Computed values

According to HSE06 hybrid DFT, Fe [Fm-3m] (+1.5% uniaxial strain along [111]) (remark: doubtful) has a net moment of 2.79 μB per atom. In the lab, unstrained Fe (Im-3m) shows a saturation moment per atom of 2.22 μB (ground state).
At the PBEsol+SOC level, sodium osmium chloride (Na2OsCl6) [R-3, No. 148] (-1.5% (0001) biaxial strain, out-of-plane dimension fixed) shows a net moment of 0.17 μB per atom.
According to r2SCAN meta-GGA, MoWRh2Co4 [Amm2] has a net moment of 0.47 μB per atom.
According to r2SCAN meta-GGA, ScBi3Ru2O9 [C2/m] (at 20 GPa) has a net moment of 0.14 μB per atom.
At the DFT-LDA level, PtCo8 [I4/mmm] shows a net moment of 1.50 μB per atom.
At the DFT (PBEsol) level, NbW4CrN6 [P-6m2] (spins ferromagnetic) shows a net moment of 0.04 μB per atom.
At the PBE0 level, EuHCl [P4/nmm, No. 129] ([110] axis strained uniaxially by -0.5%) shows a net moment of 2.33 μB per atom.
According to r2SCAN meta-GGA, RuVCoGa intermetallic [F-43m, No. 216] (cell parameters taken from RuFeCoGa) has a net moment of 0.25 μB per atom. Measurements on unstrained RuVCoGa (alloy, Pm-3m) find a saturation moment per atom of 0.21 μB (5 K, VSM magnetisation isotherm up to 40 kOe).